DFT results

BaCd2AgZn [Fmm2, #42] | DFT (PBEsol) | volume 24.6 Å³/atom
YInO3 [Pnma], +1.6% biaxial strain in the (010) plane, other dimensions held | PET-OMat-S+D3(BJ) (machine-learned potential) | energy relative to the unstrained cell 7.917 meV/atom | mean in-plane stress, positive in tension 5.759 GPa
chalcostibite CuSbS2 [Pnma, #62], -0.8% uniaxial strain along [010] | hybrid DFT (HSE06) | lattice constant a 6.073 Å | lattice constant b 3.776 Å | lattice constant c 14.63 Å | density 4.937 g/cm³ | mean distance to the nearest neighbour 2.348 Å | shortest distance from Cu to its first shell of neighbours 2.317 Å; vs measured: CuSbS2 (orthorhombic chalcostibite, Pnma): a = 6.021, b = 3.802, c = 14.501 Å (powder XRD, on the paper's own axes); unstrained CuSbS2 (chalcostibite, Pnma): density 5.01 g/cm³ (calculated from X-ray cell)
PbSe [P4/nmm, #129] | rVV10 | volume 29.7 Å³/atom; vs measured: PbSe (Fm-3m): volume 28.45 Å³/atom (120 K, diffraction)
TiNbRu [I4mm, #107] | PET-MAD-S 1.6 (machine-learned potential) | lowest optical phonon at the zone centre (negative if imaginary) 171.9 cm⁻¹
CaLaZnTaO6 [Cm, #8] | HISS+SOC | bulk modulus 164 GPa
Ga4Bi3Sb [P-43m, #215] | optB88-vdW (remark: doubtful: the pseudopotential, basis or grid may have caused an error) | highest zone-centre vibration of the computed cell 191.5 cm⁻¹
HfPtNi2 [P4/mmm, #123] | MS2 | density of states within about 0.2 eV of the Fermi level 0.248 states/eV per atom | mean Fermi velocity 2.713 10⁵ m/s
Hf2V3Ni [R-3m, #166] | vdW-DF-cx | volume 15.3 Å³/atom
ZnHgSn2As4 [I-4] | r2SCAN+D3(BJ)+SOC | energy of formation -0.15 eV/atom
SrIn2O4 [Ama2, #40] | DFT (PBEsol) (remark: doubtful) | mean electronic relative permittivity 4.052 | long-wavelength refractive index (mean over directions) 2.013
MgZn4Se5 [I-4m2, #119], -1.5% biaxial strain in the (001) plane | DFT (r2SCAN) | volume 23.1 Å³/atom